Calculated properties

Formula; Space group; System; Functional; Remark; Result; experimental value
trigonal TiMoSe2Te2; P3m1; I at the Te position (next to 3 Mo), 25% I; rev-vdW-DF2; -; density of states within about 0.4 eV of the Fermi level 0.686 states/eV per atom; -
Ni2AgIn; P-3m1; Sn substituting for In (6-fold site), 1 in 9; HSEsol; -; density of states within about 0.4 eV of the Fermi level 0.410 states/eV per atom; -
tetragonal HfCo4Ge6; I-42m; -; GAM; -; density of states within about 0.4 eV of the Fermi level 0.522 states/eV per atom; -
Nb2GaC MAX phase; P63/mmc; Pb substituting for Ga, 1 in 8; DFT-r2SCAN; -; density of states within about 0.4 eV of the Fermi level 0.407 states/eV per atom; -
rhombohedral AuInO2; R-3m; neutral antisite In on the Au sublattice, 28-atom cell; vdW-DF-cx; -; density of states within about 0.4 eV of the Fermi level 0.066 states/eV per atom; -
tetragonal FeNi5P; P4/mmm; neutral antisite P on the Ni sublattice (11-fold site), 28-atom cell; DFT-PBEsol; -; "density of states within about 0.4 eV of the Fermi level 0.756 states/eV per atom; spin polarisation near the Fermi level -31.85 %; net spin moment of the cell 16.32 μB; largest spin moment on one atom 2.998 μB"; -
tetragonal titanium trialuminide; I4/mmm; Cd at the Ti position (site 2 of 2), 25% Cd; HSE12s; -; density of states within about 0.4 eV of the Fermi level 0.375 states/eV per atom; -
cubic chromium; Pm-3n; substitutional Sc dopant (12-fold site), 1 in 32; DFT-PBEsol; -; density of states within about 0.4 eV of the Fermi level 0.907 states/eV per atom; -
trigonal Mg3La3PdAu2; P31m; Y at the La position, 1 in 9; DFT-r2SCAN; -; density of states within about 0.4 eV of the Fermi level 0.793 states/eV per atom; -
Cr3Si-type V3Pt; -; Sb at the Pt position, 1 in 8; DFT-PBEsol; -; density of states within about 0.4 eV of the Fermi level 1.131 states/eV per atom; -
D019 WIr3; P63/mmc; Co at the W position, 1 in 6; DFT (LDA); -; "density of states within about 0.4 eV of the Fermi level 0.653 states/eV per atom; spin polarisation near the Fermi level -10.32 %; net spin moment of the cell 3.173 μB; largest spin moment on one atom 1.932 μB"; -
SrRhAs; P63/mmc; neutral Sr interstitial, 24-atom cell; DFT-HSE06; -; density of states within about 0.4 eV of the Fermi level 0.485 states/eV per atom; -
full-Heusler Co2FeAl; -; -; TASK; -; "density of states within about 0.4 eV of the Fermi level 0.436 states/eV per atom; spin polarisation near the Fermi level -22.12 %; largest spin moment on one atom 3.069 μB"; CoFe0.5Al0.5 (Pm-3m): ordered moment = 2.68 μB (film, 10 nm, for Fe, 300 K, XMCD sum rules)
Zr6AuAg; Pm-3; Zn substituting for Ag, 1 in 4; DFT-PBEsol; -; density of states within about 0.4 eV of the Fermi level 1.074 states/eV per atom; -
Ba2TaAs3; Cmcm; -; DFT-HSE06; -; density of states within about 0.4 eV of the Fermi level 0.222 states/eV per atom; -
Zr2N; P-3m1; -; EV93; -; density of states within about 0.4 eV of the Fermi level 0.774 states/eV per atom; -
NiGeP3; Cc; -; HSEsol; -; density of states within about 0.4 eV of the Fermi level 0.254 states/eV per atom; -
Sr2Pt4Si3; C2; neutral Pt-on-Si antisite (5-fold site), 36-atom cell; DFT-HSE06; -; density of states within about 0.4 eV of the Fermi level 0.391 states/eV per atom; -
tetragonal Hf4Ir3Zn; I4/mmm; -; DFT-r2SCAN; -; density of states within about 0.4 eV of the Fermi level 0.505 states/eV per atom; -
hexagonal Hf4GaSnN2; P-6m2; Ta at the Hf position (site 2 of 2), 1 in 16; DFT-PBEsol; -; density of states within about 0.4 eV of the Fermi level 0.366 states/eV per atom; -
monoclinic TiW3O8; P2; -; vdW-DF-cx; -; density of states within about 0.4 eV of the Fermi level 0.429 states/eV per atom; -
cubic Cr7Co; Im-3m; far pair; mBEEF; doubtful; "density of states within about 0.4 eV of the Fermi level 0.428 states/eV per atom; spin polarisation near the Fermi level 64.87 %; net spin moment of the cell 6.566 μB; largest spin moment on one atom 2.744 μB"; -
B2 ruthenium monosilicide; -; -; optB88-vdW; -; density of states within about 0.4 eV of the Fermi level 0.159 states/eV per atom; -
permingeatite (Cu3SbSe4); -; Mo at the Sb position, 1 in 4; DFT (LDA); doubtful: the average over energy may be far from the value at the Fermi level itself, and can even change the other way; density of states within about 0.4 eV of the Fermi level 0.353 states/eV per atom; -